Be2KBO3F2 (R32, #155), Ba substituting for K (BaK), 1 in 4 | r²SCAN | calculated widest gap near the Fermi level 6.508 eV | calculated gap between filled and empty levels 0.000 eV; vs experiment: undoped Be2KBO3F2 (R32): optical gap 8.45 eV (UV absorption edge)
ZnCd5S4Se2 (Pmm2, #25), neutral Zn-on-Cd antisite (ZnCd) (next to 3 S and 1 Se), 24-atom cell | HSE06 | calculated widest gap near the Fermi level 1.905 eV | calculated gap between filled and empty levels 1.905 eV
RbScIn2Cl6 (R3) | optB88-vdW | calculated widest gap near the Fermi level 2.817 eV | calculated gap between filled and empty levels 2.817 eV
RbICl6 (C2/m, #12), Br substituting for Cl (BrCl) (site 1 of 2), 1 in 24 | DSH (remark: doubtful: the cells may differ in a second way, such as a distortion that only some of them made, so their differences needn't come from the stated change) | calculated widest gap near the Fermi level 3.479 eV | calculated gap between filled and empty levels 3.479 eV
β-MoMgO4 (C2/m, #12), Ta substituting for Mo (TaMo) (site 2 of 2), 1 in 4 | HSE06 | calculated widest gap near the Fermi level 3.535 eV | calculated gap between filled and empty levels 1.367 eV | net spin moment of the cell 1 μB | largest spin moment on one atom 0.423 μB; vs experiment: MoMgO4 (C2/m): optical gap 4.97 eV (the energy at which the edge's Urbach tails converge, from 100 to 500 K, by optical absorption, on a single crystal)
Ga2SSe2 (Imm2, #44) | evGW0@PBEsol | calculated widest gap near the Fermi level 2.460 eV | calculated gap between filled and empty levels 2.460 eV
La3NOS2 (C2/m), Se substituting for S (6-fold site), 1 in 8 | HSE06 | calculated widest gap near the Fermi level 2.884 eV | calculated gap between filled and empty levels 2.884 eV
chalcopyrite CuAlSe2 (I-42d), Sb substituting for Al, 1 in 8 | HSE06 | calculated widest gap near the Fermi level 1.538 eV | calculated gap between filled and empty levels 1.538 eV; vs experiment: undoped CuAlSe2 (chalcopyrite, I-42d): band gap 2.67 eV
K2SiAs2 (Ibam), neutral Si vacancy, 30-atom cell | HSE06 | calculated widest gap near the Fermi level 0.989 eV | calculated gap between filled and empty levels 0.989 eV
HfLi2K2Se4 (C2/m, #12), neutral Se-site vacancy (VSe) (3-fold site), 27-atom cell | r²SCAN | calculated widest gap near the Fermi level 1.792 eV | calculated gap between filled and empty levels 0.309 eV
MgNaAsO4 (I-4, #82), Si substituting for As (SiAs), 1 in 5 | r²SCAN | calculated widest gap near the Fermi level 4.176 eV | calculated gap between filled and empty levels 0.000 eV
Zn2Hg3S5 (Cm, #8) | HSE12s | calculated widest gap near the Fermi level 1.099 eV | calculated gap between filled and empty levels 1.099 eV
Zn2CdSe2Te (Cm, #8), neutral Se-site vacancy (VSe) (next to 1 Cd and 3 Zn), 36-atom cell | GGA-PBEsol | calculated widest gap near the Fermi level 1.229 eV | calculated gap between filled and empty levels 1.229 eV
Cd4Zn4S7Se (P3m1) | HISS | calculated widest gap near the Fermi level 2.773 eV | calculated gap between filled and empty levels 2.773 eV
NbFeBa2O6 (Fm-3m, #225) | HSE06 (remark: not the ground state) | calculated widest gap near the Fermi level 2.661 eV | calculated gap between filled and empty levels 2.661 eV | largest spin moment on one atom 4.232 μB
1T-PtS2, Pd substituting for Pt (PdPt), 1 in 9 | HSE06+D3(BJ) (remark: doubtful: it relaxed to a cell whose proportions differ from the given one's by over 8%) | calculated widest gap near the Fermi level 0.368 eV | calculated gap between filled and empty levels 0.368 eV; vs experiment: undoped PtS2 (P-3m1): band gap 0.95 eV (layer-type structure)
Mn2Cl2BrI (Cm, #8), neutral I-site vacancy (VI), 24-atom cell | optB88-vdW (remark: doubtful: the moment doesn't fit the electron count, so bands are partly filled on this k-mesh) | calculated widest gap near the Fermi level 0.918 eV | calculated gap between filled and empty levels 0.000 eV
MgBaAsH (P4/nmm, #129) | revPBE0 | calculated widest gap near the Fermi level 2.718 eV | calculated gap between filled and empty levels 2.718 eV
Mo2VCsO8 (P-3, #147), Nb substituting for Mo (Nb_Mo), 1 in 6 | HSE06 (remark: doubtful: the cells may differ in a second way, such as a distortion that only some of them made, so their differences needn't come from the stated change) | calculated widest gap near the Fermi level 1.461 eV | calculated gap between filled and empty levels 0.402 eV
Sn4CaSr3O12 (Pm, #6) | PBEsol0+SOC | calculated widest gap near the Fermi level 4.337 eV | calculated gap between filled and empty levels 4.337 eV
Cd3AgPS6 (Cc, #9), neutral Ag-on-P antisite (AgP), 44-atom cell | GGA-PBEsol | calculated widest gap near the Fermi level 1.091 eV | calculated gap between filled and empty levels 0.215 eV
rock salt YN (Fm-3m, #225), Se substituting for N (SeN), 1 in 27 | optB88-vdW | calculated widest gap near the Fermi level 0.246 eV | calculated gap between filled and empty levels 0.000 eV; vs experiment: undoped YN (Fm-3m): band gap 1.5 eV
W2SeTe3, Mo substituting for W (next to 2 Se and 4 Te) in a sheet, 1 in 12 | r²SCAN | calculated widest gap near the Fermi level 1.211 eV | calculated gap between filled and empty levels 1.211 eV
NaBH3 (P-1, #2), Li substituting for Na (LiNa), 1 in 12 | HSEsol | calculated widest gap near the Fermi level 5.849 eV | calculated gap between filled and empty levels 5.849 eV